First-principles data

r2SCAN meta-GGA predicts that Au2HgO4 in I4_1/a has a V/N of 13 Å^3/atom.

r2SCAN+D3(BJ)-ATM+SOC predicts that TaVB4 in P6/mmm has a V/N of 8 Å^3/atom.

DFT (PBEsol) predicts that Ba8Mg2InSn in I4/mmm has a V/N of 45 Å^3/atom.

PET-MAD-S 1.6 (machine-learned potential) gives VPd2Ag in Cmmm a V/N of 15 Å^3/atom.

DFT (PBEsol) predicts that Ir2CoGe4 in C2/m has a V/N of 16 Å^3/atom.

r2SCAN meta-GGA predicts that cobalt metagermanate (CoGeO3) in C2/c (remark: doubtful: the cell isn't fully relaxed) has a V/N of 11 Å^3/atom. Experimentally, it has a volume of 11.11 Å³/atom (diffraction).

EAM (force field) gives Co2Pt3Ni in P1 a V/N of 13 Å^3/atom.

r2SCAN meta-GGA gives Rb3K2CuAsP in R3m a V/N of 32 Å^3/atom.

r2SCAN meta-GGA predicts that WPd3 in Fmmm has a V/N of 15 Å^3/atom.

r2SCAN meta-GGA gives ordered In2BiSe0.5S0.5 in F222 a V/N of 27 Å^3/atom.

HSE06 hybrid DFT gives Ba2CdAsBi in Cmc21 a V/N of 36 Å^3/atom.

PET-MAD-S 1.6 (machine-learned potential) predicts that Mg2GaAl2 in P2/m (remark: doubtful) has a V/N of 18 Å^3/atom.

r2SCAN meta-GGA gives Y4Ga3Au in Cm a V/N of 24 Å^3/atom.

DFT (PBEsol) gives Cr6N2AsP in I-42m (remark: doubtful) a V/N of 11 Å^3/atom.

GFN1-xTB (tight binding) predicts that Sn2GeSi in C2/m has a V/N of 28 Å^3/atom.

r2SCAN meta-GGA predicts that SrAg2Te2 in C2/c has a V/N of 31 Å^3/atom.

r2SCAN meta-GGA predicts that Ti5B3Si2 in C2/m has a V/N of 13 Å^3/atom.

DFT (PBEsol) predicts that ordered Hf0.25Zr0.5Ti0.25SO in C2 has a V/N of 17 Å^3/atom.

DFT (PBEsol) predicts that Hf4Zr8AgAu3 in I4/mmm has a V/N of 21 Å^3/atom.

HSE06 hybrid DFT gives Nb4SnAuC2 in C2/m a V/N of 15 Å^3/atom.

PET-OMat-S (machine-learned potential) gives Rh2Co in P-3m1 a V/N of 13 Å^3/atom.

r2SCAN meta-GGA predicts that ScZr2Rh4Zn in R-3m has a V/N of 16 Å^3/atom.

SevenNet-l3i5 (machine-learned potential) gives Fe5Ni6Ge in Immm a V/N of 12 Å^3/atom.

r2SCAN meta-GGA predicts that MnFe3PtPd in Pmm2 has a V/N of 14 Å^3/atom.